DFT results

[GGA-PBEsol] rhombohedral In₃AlAs₃Bi (R3m) (remark: without LO-TO splitting): highest phonon wavenumber at q = 0 (without LO–TO splitting) = 284 1/cm
[r2SCAN meta-GGA] Hf2PdAg (Fm-3m) (remark: without LO-TO splitting): highest phonon wavenumber at q = 0 (without LO–TO splitting) = 129 1/cm
[rVV10] trigonal ordered TiSSe₀.₅Te₀.₅ (P3m1), in the Zr₂S₂SeTe lattice (remark: without LO-TO splitting): highest phonon wavenumber at q = 0 (without LO–TO splitting) = 274 1/cm
[HSE06 hybrid DFT] MnFe2Al3 (P4/mmm), at 12 GPa (remark: doubtful: the run may have ended in a false, metastable or unconverged electronic or spin state; without LO-TO splitting): highest phonon wavenumber at q = 0 (without LO–TO splitting) = 380 1/cm
[MACE-MPA-0 (machine-learned potential)] GaAl3P2Bi2 (R3m), +0.75% biaxial strain in the (0001) plane (remark: without LO-TO splitting): highest phonon wavenumber at q = 0 (without LO–TO splitting) = 411 1/cm
[r2SCAN meta-GGA] cubic RuPtCuAl intermetallic (F-43m) (remark: without LO-TO splitting): highest phonon wavenumber at q = 0 (without LO–TO splitting) = 307 1/cm
[GGA-PBEsol] SrCa3S4 (Cmmm) (remark: without LO-TO splitting): highest phonon wavenumber at q = 0 (without LO–TO splitting) = 270 1/cm
[rVV10] orthorhombic CoTeI (Pmmn), under an applied pressure of 1 GPa (remark: without LO-TO splitting): highest phonon wavenumber at q = 0 (without LO–TO splitting) = 235 1/cm
[r2SCAN meta-GGA] orthorhombic Cs₂VI₃F (Immm), +3% strain along [010], no Poisson relaxation (remark: without LO-TO splitting): highest phonon wavenumber at q = 0 (without LO–TO splitting) = 250 1/cm
[DFT-LDA] B1 AgBr (remark: without LO-TO splitting): highest phonon wavenumber at q = 0 (without LO–TO splitting) = 97 1/cm; vs measured: highest zone-centre phonon = 79 cm⁻¹ (290 K, far-infrared reflection)
[PET-OMat-S (machine-learned potential)] CdHg2Zn2Se5 (I-4m2) (remark: without LO-TO splitting): highest phonon wavenumber at q = 0 (without LO–TO splitting) = 201 1/cm
[r2SCAN meta-GGA] rhombohedral magnesium lead sulfide (Mg₂Pb₃S₅) (R-3m), under uniaxial strain of +1% in the [1-100] direction (remark: without LO-TO splitting): highest phonon wavenumber at q = 0 (without LO–TO splitting) = 323 1/cm
[DFT-LDA] K5AuI4 (I4/mmm) (remark: without LO-TO splitting): highest phonon wavenumber at q = 0 (without LO–TO splitting) = 144 1/cm
[rVV10] hexagonal hafnium telluride (HfTe₂) (P6₃mc), under biaxial strain of +2% in the (0001) plane (remark: without LO-TO splitting): highest phonon wavenumber at q = 0 (without LO–TO splitting) = 168 1/cm
[GGA-PBEsol] A15 Nb₃Ge, +3% strain along [001], no Poisson relaxation (remark: without LO-TO splitting): highest phonon wavenumber at q = 0 (without LO–TO splitting) = 209 1/cm
[GGA-PBEsol] L10 AuCu, under uniaxial strain of -1% in the [100] direction (remark: without LO-TO splitting): highest phonon wavenumber at q = 0 (without LO–TO splitting) = 203 1/cm